Computed values

1. Co3NiTi4 [Im-3m]: PET-OMat-S (machine-learned potential) longitudinal sound velocity v_l (polycrystalline) 5.506 km/s, isotropic aggregate V_S 2.399 km/s, θ_D from elastic constants 340.6 K
2. rock-salt PbSe [Fm-3m]: MS2 longitudinal sound velocity v_l (polycrystalline) 3.332 km/s, isotropic aggregate V_S 1.891 km/s, θ_D from elastic constants 204.4 K; vs experimental value: longitudinal speed of sound 3220 m/s (NaCl type), transverse speed of sound 1760 m/s (NaCl type), Debye temperature 138 K (cubic, single crystal)
3. CsCl-type ruthenium monosilicide [Pm-3m]: PET-MAD-S 1.6 (machine-learned potential) longitudinal sound velocity v_l (polycrystalline) 6.796 km/s, isotropic aggregate V_S 3.857 km/s, θ_D from elastic constants 551.9 K
4. vacancy-ordered double perovskite Rb2HfCl6 [Fm-3m]: PET-OMat-S+D3(BJ) (machine-learned potential) longitudinal sound velocity v_l (polycrystalline) 2.463 km/s, isotropic aggregate V_S 1.312 km/s, θ_D from elastic constants 142.2 K
5. gallium monoarsenide [Pa-3], on the lattice of InAs: GFN1-xTB (tight binding) longitudinal sound velocity v_l (polycrystalline) 3.641 km/s, isotropic aggregate V_S 2.109 km/s, θ_D from elastic constants 241.5 K; vs experimental value: unstrained GaAs (F-43m): longitudinal speed of sound 5.2 km/s (293 K), transverse speed of sound 3.35 km/s (single crystal, 300 K, piezoelectrically active shear mode), Debye temperature 356 K (210 K, calorimetric)
6. W2TiVO8 [Immm]: PBE (remark: not the ground state) longitudinal sound velocity v_l (polycrystalline) 7.055 km/s, isotropic aggregate V_S 3.919 km/s, θ_D from elastic constants 585.3 K
7. copper [Fm-3m]: PBEsol (remark: doubtful) longitudinal sound velocity v_l (polycrystalline) 5.239 km/s, isotropic aggregate V_S 2.568 km/s, θ_D from elastic constants 383.3 K; vs experimental value: longitudinal speed of sound 5.01 km/s (298 K), transverse speed of sound 2.27 km/s (approximate), Debye temperature 315 K (3-layer polytype, calorimetric, Debye curve fitted where Cm = half of 3R)
8. modified-fluorite ruthenia: SevenNet-0 (machine-learned potential) longitudinal sound velocity v_l (polycrystalline) 7.126 km/s, isotropic aggregate V_S 3.311 km/s, θ_D from elastic constants 518.9 K; vs experimental value: RuO2 (P42/mnm): Debye temperature 650 K (calorimetric, heat capacity at 0.54-10 K)